Calculated properties

BaTiMnSb2O in #47 by r2SCAN -> volume 23.0 Å³/atom
ordered CuAlS0.5Se1.5 in #5 by r2SCAN (remark: without LO-TO splitting) -> highest zone-center phonon 412 cm-1
GeTe in #63 by LDA (remark: doubtful: it relaxed to a cell whose proportions differ from the given one's by over 8%) -> volume 28.9 Å³/atom [experimental value: GeTe (Fm-3m): volume = 27.27 Å³/atom (diffraction)]
CdInAsS in R3m by PBEsol -> elastic constant C44 18.92 GPa, Poisson's ratio (Hill average) 0.328, longitudinal speed of sound in a polycrystal 4.077 km/s, transverse speed of sound in a polycrystal 2.061 km/s, elastic Debye temperature 230.7 K
ilmenite-type ZnTiO3 in #148 by PBEsol -> volume 10.2 Å³/atom
W2SiGe in Cmmm by r2SCAN -> volume 14.9 Å³/atom
ordered Mg0.5Cd0.25Zn0.25Se in #115 by PBEsol -> bulk modulus 52 GPa
ordered Cd0.2Hg0.6Zn0.2S in #160 by PBEsol -> shear modulus (Hill average) 17.85 GPa, Young's modulus (Hill average) 48.91 GPa, elastic constant C11 88.66 GPa, elastic constant C12 48.37 GPa, elastic constant C13 46.42 GPa, elastic constant C33 105.6 GPa
TaRuAl in #63 by MACE-MPA-0 (machine-learned potential) (remark: without LO-TO splitting) -> highest zone-center phonon 388 cm-1
RuSbAs in #14 by EV93 -> density of states within about 0.4 eV of the Fermi level 0.678 states/eV per atom
Ni2Si3 in #194 by HSE06 -> formation energy -0.41 eV/atom
TaW3Ag2 in #65 by r2SCAN -> lattice constant a 3.189 Å, lattice constant b 4.430 Å, lattice constant c 14.09 Å, density 15.82 g/cm³, mean distance to the nearest neighbour 2.727 Å
NaAuBaSe2 in P2/c, on the lattice of NaAuPbSe2 by AM05 -> calculated smallest direct gap 2.366 eV
Sc2Si2Se7 in #12 by r2SCAN+rVV10 -> volume 25.8 Å³/atom
LuTaO4 in I41/a by BLYP -> volume 12.7 Å³/atom [experimental value: LuTaO4 (P2/c): volume = 11.92 Å³/atom (diffraction)]
NbWMo3 in #63 by optB86b-vdW -> density of states within about 0.4 eV of the Fermi level 0.500 states/eV per atom